Calculated properties

Compound	Symmetry	Case	measured	Theory	Remark	Result
orthorhombic NbLa3O7	Cmcm	[100] axis strained uniaxially by +1.2%	-	DFT (LDA)	doubtful	electron effective mass 1.53 m0
hexagonal Mo2K3O7I	P6_3/mmc	lattice parameters set to K3Mo2O7Br values	-	DFT-PBEsol	-	wavenumber of the lowest-lying optical phonon at the Brillouin zone centre (negative if imaginary) 26.09 cm⁻¹; one-third of the trace of the high-frequency dielectric tensor 3.251; zero-frequency electronic refractive index (directional average) 1.803; refractive index difference n_e − n_o 0.012
rhombohedral Ni2AuFe	R-3m	-	-	DFT-PBEsol	-	intraband plasma frequency ω_p (E ∥ c) 5.240 eV; direction-averaged resistivity scaling figure of merit (ρ_0λ) 6.926 10⁻¹⁶ Ω m²; in-plane ρ_0 × λ (⊥ c) 5.734 10⁻¹⁶ Ω m²; ρλ product along [001] 11.85 10⁻¹⁶ Ω m²
trigonal AlTaHfC	P-3m1	-	-	DFT-r2SCAN	doubtful: it includes the strain energy of another functional's geometry	heat of formation -0.70 eV atom⁻¹
tetragonal ZrHfC2O8	I-4m2	at 1.5 GPa	-	PBE0@PBE	-	computed lowest direct bandgap 7.718 eV
alpha-HFeO2	-	alternating spin-up and spin-down (010) planes	-	WC	-	magnetic moment per atom 0.00 μ_B/atom
tetragonal BTO	-	[001] axis strained uniaxially by -3%	unstrained BaTiO3 (tetragonal, P4mm): smallest direct gap 3.13 eV (single crystal, 298 K, from k^2 extrapolation, optical absorption edge)	GLLB-SC	-	computed lowest direct bandgap 4.051 eV
cinnabar-type mercury telluride	-	+1% isotropic strain within the (0001) plane	unstrained HgTe (coloradoite, F-43m): density 8.07 g/cm³ (natural mineral)	DFT-PBE	-	a-axis lattice constant 4.803 Å; c-axis lattice parameter 10.39 Å; density ρ 7.875 g cm⁻³; mean nearest-neighbour distance 2.732 Å; minimum first-shell distance around Hg 2.732 Å; distance from Hg to its farthest first-shell neighbor 2.732 Å
TiTaC2	R-3m	-	-	LAK	-	DOS near E_F (about ±0.2 eV) 0.271 states/eV per atom; Fermi-surface average of v_F 7.495 10⁵ m/s
Ga2SeS	-	sheet, -1% uniaxial strain along a shortest lattice vector	-	PW91	doubtful	EA 3.91 eV
cubic SrF2	Fm-3m	-	electronic permittivity 2.07 (fluorite), refractive index 1.44	DFT (LDA)	-	wavenumber of the lowest-lying optical phonon at the Brillouin zone centre (negative if imaginary) 236.6 cm⁻¹; one-third of the trace of the high-frequency dielectric tensor 2.328; zero-frequency electronic refractive index (directional average) 1.526; refractive index difference n_e − n_o 0.000
Ba2ZrTiO6	Fm-3m	-	-	DFT-r2SCAN	doubtful: it includes the strain energy of another functional's geometry	heat of formation -3.51 eV atom⁻¹
2H-SiC	P63mc	+1.5% biaxial strain in the (0001) plane	unstrained SiC (P63mc): volume 10.34 Å³/atom (diffraction)	DFT (LDA)	-	volume per atom 10.5 A^3/atom
trigonal Sn2GeSe3	P-3m1	-0.75% isotropic strain within the (0001) plane	-	MACE-MPA-0 (machine-learned potential)	-	volume per atom 25.7 A^3/atom
monoclinic ZrAl2ZnN4	Pm	-	-	DFT-PBEsol	-	a-axis lattice constant 5.300 Å; length of lattice vector b 3.279 Å; c-axis lattice parameter 5.499 Å; density ρ 4.633 g cm⁻³; mean nearest-neighbour distance 1.924 Å; conventional unit-cell parameter β 90.49 °
monoclinic AlVNa2O4	C2/m	NM calculation	-	DFT-PBE	-	a-axis lattice constant 10.98 Å; length of lattice vector b 2.863 Å; c-axis lattice parameter 5.194 Å; density ρ 3.880 g cm⁻³; mean nearest-neighbour distance 2.059 Å